AM05 run on MgLa4Ga (space group P4/mmm, #123) finished: formation energy from the elements = -0.20 eV/atom
BLYP run on K5AuO2Te (space group P4/mmm) finished: harmonic mean of the directional hole effective masses = 2.021 m₀
DFT-PBEsol run on MgZn2CdTe4 (space group Pm) (remark: doubtful) finished: mean high-frequency relative permittivity = 8.147, directionally averaged long-wavelength refractive index = 2.854
sX-LDA run on AgCN (space group P6mm) (remark: without LO-TO splitting) finished: ω_max(Γ) = 2421 cm-1 [experiment: AgCN (R3m): highest zone-centre phonon = 2164 cm⁻¹ (powder, infrared spectroscopy)]
DFT-PBEsol run on wurtzite CdS (space group P63mc), +2% uniaxial strain along [0001], other dimensions held finished: minimum optical phonon frequency ω_min at the Γ point (imaginary modes negative) = 44.23 cm-1
DFT-r2SCAN run on B2PAs (space group I-42d, #122), -4.5% uniaxial strain along [110], other dimensions held (remark: without LO-TO splitting) finished: ω_max(Γ) = 837 cm-1
MACE-MPA-0 (machine-learned potential) run on LaRh2Si2P (space group I4/mmm, #139) finished: G_Hill = 42.21 GPa, Hill-averaged Young's modulus = 111.1 GPa, second-order elastic constant C11 = 179.6 GPa, second-order elastic constant C12 = 102.5 GPa, second-order elastic constant C13 = 49.23 GPa, second-order elastic constant C33 = 160.6 GPa
DFT-r2SCAN run on Ca3VO4 (space group P2/c) (remark: without LO-TO splitting) finished: ω_max(Γ) = 507 cm-1
DFT-HSE06 run on inverse spinel magnesium gallate (space group Imma, #74) finished: calculated E_g (direct) = 4.566 eV
DFT-HSE06 run on Sc2GeSe (space group R-3m, #166), +2.25% shear strain between [0001] and [1-100] (remark: without LO-TO splitting) finished: ω_max(Γ) = 266 cm-1
DFT-PBEsol run on ordered In0.25Ga0.25Al0.5N (space group P-42m, #111), +2% biaxial strain in the (001) plane finished: calculated band gap = 1.86 eV
DFT-HSE06 run on MgGa2 (space group R-3m) finished: calculated band gap = 0.00 eV
DFT-PBEsol run on ZrTi2C (space group Cmmm, #65) finished: formation energy from the elements = -0.46 eV/atom
HISS+SOC run on In3SbSe2 (space group Fmmm, #69) finished: electronic density of states near the Fermi level (within about 0.4 eV) = 0.264 states/eV per atom
r²SCAN+D3(BJ) run on HfZrS2Te2 (space group Cm), +2% biaxial strain in the (100) plane finished: energy relative to the unstrained structure = 7.380 meV/atom, mean biaxial stress (tension positive) = 2.181 GPa
DFT-PBEsol run on AgNi2VS4 (space group P-42m, #111), -1.2% uniaxial strain along [110] finished: electronic density of states near the Fermi level (within about 0.2 eV) = 0.809 states/eV per atom, spin polarization near the Fermi level = -42.95 %, largest single-site spin moment (m_max) = 0.485 μ_B, energy relative to the unstrained structure = 0.304 meV/atom, uniaxial normal stress (compression negative) = -0.409 GPa